{"compound": "TaRu", "space_group": "Cmmm, #65", "method": "TM", "cell volume per atom [Å³/atom]": 15.7, "measured": "TaRu (P4/mmm): volume = 15.96 Å³/atom (diffraction)"}
{"compound": "Sc2S", "space_group": "P4/nmm", "system": "+1.5% biaxial strain in the (100) plane", "method": "HISS", "cell volume per atom [Å³/atom]": 20.6}
{"compound": "Si₂GeSn", "space_group": "P3m1, #156", "system": "biaxial ε_∥ = -2%, (101̄0) plane", "method": "PET-OMat-S (machine-learned potential)", "cell volume per atom [Å³/atom]": 24.1}
{"compound": "HfZr₃Cu₂", "space_group": "P4mm, #99", "method": "r2SCAN+SOC", "cell volume per atom [Å³/atom]": 19.1}